SrF2 (Pmc21) | DFT-PBE | formation energy per atom -3.7 eV atom⁻¹; vs experiment: SrF2 (Fm-3m): formation enthalpy = -1216.3 kJ/mol (298 K)
MnCuF4 (Cmmm) | DFT (r2SCAN) (remark: doubtful: it includes the strain energy of another functional's geometry) | formation energy per atom -2.4 eV atom⁻¹
AlB3N4 (Imm2) | MACE-MPA-0 (machine-learned potential) (remark: doubtful: it includes the strain energy of another functional's geometry) | formation energy per atom -0.9 eV atom⁻¹
monoclinic ZrO2 (P21/c) | DFT-PBEsol | formation energy per atom -3.5 eV atom⁻¹; vs experiment: formation enthalpy = -263.04 kcal/mol, or -3.8022 eV/atom (α, monoclinic, single crystal, 298.15 K)
Tl2Y2S3O (Pm) | MS2 | formation energy per atom -1.8 eV atom⁻¹
Hf2TiO6 (P-3m1) | DFT (r2SCAN) | formation energy per atom -3.6 eV atom⁻¹
YSc2N3 (P2_1/m) | PET-OMat-S (machine-learned potential) | formation energy per atom -1.9 eV atom⁻¹
MnFeCo6 (P4/mmm) | PET-OMat-S (machine-learned potential) | formation energy per atom 0.0 eV atom⁻¹
2H-tin disulfide (P-3m1) | DFT (LDA) | formation energy per atom -0.5 eV atom⁻¹; vs experiment: formation enthalpy = -153.6 kJ/mol (298 K)
1T-tungsten disulfide | DFT (LDA) (remark: doubtful: it includes the strain energy of another functional's geometry) | formation energy per atom -0.7 eV atom⁻¹; vs experiment: WS2 (P63/mmc): formation enthalpy = -259.4 kJ/mol (thermochemical tables)
Ga5PAs2Sb2 (R3m) | revTPSS (remark: doubtful: it includes the strain energy of another functional's geometry) | formation energy per atom -0.2 eV atom⁻¹
HfZr2V2N5 (R-3m) | PET-MAD-S 1.6 (machine-learned potential) | formation energy per atom -1.6 eV atom⁻¹
AuAlSe2 (P3m1) | DFT-PBE | formation energy per atom -0.3 eV atom⁻¹
Nd2FeCo3Si4 (P-4m2) | DFT-PBE | formation energy per atom -0.7 eV atom⁻¹
Hf3Nb2Al3 (P6_3/mcm) | PET-OMAD-S (machine-learned potential) | formation energy per atom -0.3 eV atom⁻¹
Li2TaNbO6 (R3) | revPBE | formation energy per atom -2.5 eV atom⁻¹
Nb2S5 (Cmmm) | rSCAN (remark: doubtful: it includes the strain energy of another functional's geometry) | formation energy per atom -0.7 eV atom⁻¹
Y3Ga2Al3N8 (Cm) | PET-OMAD-S (machine-learned potential) | formation energy per atom -1.1 eV atom⁻¹
SrCd2As2 (P-3m1) | LAK (remark: doubtful: it includes the strain energy of another functional's geometry) | formation energy per atom -0.7 eV atom⁻¹
Sc2InAlN4 (R3m), R3m configuration, 30% heteroatomic pairs | PET-MAD-S 1.6 (machine-learned potential) | formation energy per atom -1.4 eV atom⁻¹
GaB3N2Sb2 (Pmm2) | WC (remark: doubtful: it includes the strain energy of another functional's geometry) | formation energy per atom 0.4 eV atom⁻¹
CdLiBi (P4/nmm) | PET-OMat-S (machine-learned potential) | formation energy per atom -0.2 eV atom⁻¹
Sn3CO8 (C2) | DFT (LDA) (remark: doubtful: it includes the strain energy of another functional's geometry) | formation energy per atom -1.8 eV atom⁻¹
MgHg2SnO5 (P3m1) | MS2 (remark: doubtful: it includes the strain energy of another functional's geometry) | formation energy per atom -1.1 eV atom⁻¹